the (110) fcc copper surface (film 7.6 angstroms in thickness) was studied in PBEsol+D3(BJ), where its WF equals 4.6 eV. When it is measured, the work function is 4.5 eV (single crystal, (110) face, angle-resolved photoemission).

An atomically thin sheet of TiSnSSe₃ (space group No. 8) (layer count 1) was studied in DFT (LDA) (remark: doubtful), where its WF equals 5.9 eV.

Within DFT-PBE, the (100) PdNiSi₂ surface (space group No. 31) (film 10.2 angstroms in thickness) is found to have a WF of 4.5 eV.

the (001) FeSi-type ruthenium monosilicide surface (space group No. 198) (film 7.0 angstroms in thickness) was studied in LAK, where its WF equals 4.6 eV.

the (11-20) PdNi surface (space group No. 166) (film 4.0 angstroms in thickness) was studied in DFT-PBEsol, where its WF equals 4.8 eV.

the (100) Co₂NiSi₆ surface (space group No. 139) (film 5.6 angstroms in thickness) was studied in DFT-r2SCAN, where its WF equals 5.0 eV.

An Al substitutional on Pb (AlPb) in a sheet of PbO (lead(II) oxide) (x_Al = 6.25%) was studied in PBE+D3(BJ), where its WF equals 2.2 eV.

A sheet of CrNbS4 (space group Cm) (2 layers) was studied in PBE+D3(BJ), where its WF equals 6.0 eV.

Within DFT (LDA), the (11-20) surface of WMoN2 (space group P3m1) (4.2 Å film) is found to have a WF of 4.4 eV.

Within DFT-PBEsol, the (11-20) AuAg₃ surface (space group No. 166) (film 8.6 angstroms in thickness) is found to have a WF of 4.5 eV.

Within DFT-PBE, the (10-10) surface of La3ScIn2 (space group P-3m1) (9.6 Å film) is found to have a WF of 3.2 eV.

Within DFT-PBE, the (001) B1 titanium carbide surface (film 4.3 angstroms in thickness) is found to have a WF of 3.8 eV. Measurements on the (001) surface of TiC (Fm-3m) find a work function of 3.8 eV ((001) face, experiment quoted from Oshima et al.).

the (11-20) delafossite PdCoO₂ surface (film 5.7 angstroms in thickness) was studied in DFT-PBEsol, where its WF equals 4.7 eV. Experimentally, PdCoO2 (R-3m) has a work function of 7.8 eV (single crystal, (0001) face, scanning tunnelling microscopy).

Within DFT (LDA), an atomically thin sheet of 1T-platinum diselenide (space group No. 164) (4 monolayers) is found to have a WF of 5.0 eV.

Within PBE+D3(BJ), an atomically thin sheet of VSe₂ (vanadium diselenide) (space group No. 164) (4 monolayers) (remark: not the ground state) is found to have a WF of 5.0 eV. When VSe2 (P-3m1) is measured, the work function is 5 eV (film, 1 layer, 300 K, synchrotron photoemission).

Within DFT (LDA), an atomically thin sheet of SnMoSSe₃ (space group No. 8) (layer count 1) is found to have a WF of 5.5 eV.

Within DFT-PBE, the (10-10) Mg₃Li₂Au surface (space group No. 164) (film 12.0 angstroms in thickness) is found to have a WF of 2.7 eV.

The (11-20) surface of Pb4SnTe5 (space group R-3m) (6.8 Å film) was studied in DFT-r2SCAN (remark: doubtful), where its WF equals 4.3 eV.

Within WC, the (111) surface plane of Fe (iron) (space group No. 225) (film 11.8 angstroms in thickness) (remark: doubtful) is found to have a WF of 5.3 eV. When Fe (bcc, Im-3m) is measured, the work function is 4.81 eV (single crystal, (111) face, photoemission).

Within DFT-PBE, a thin film exposing the (001) face of Ir (iridium) (~10 Å thick, outermost Ir replaced by Pt) is found to have a WF of 5.5 eV.

Within DFT-PBEsol, the (010) surface of Co4HfZrSi4 (space group C2/m) (5.5 Å film) is found to have a WF of 4.6 eV.

the (100) WGeSi surface (space group No. 107) (film 8.1 angstroms in thickness) was studied in DFT-PBEsol, where its WF equals 4.9 eV.

Within DFT-PBE, the (110) LiMgPdHg surface (space group No. 216) (film 9.2 angstroms in thickness) is found to have a WF of 4.0 eV.

The (001) surface of Pd (space group Fd-3m) (4.8 Å film) was studied in DFT-r2SCAN, where its WF equals 4.9 eV. When Pd (Fm-3m) is measured, the work function is 5.12 eV (given as minus the chemical potential of the bulk metal).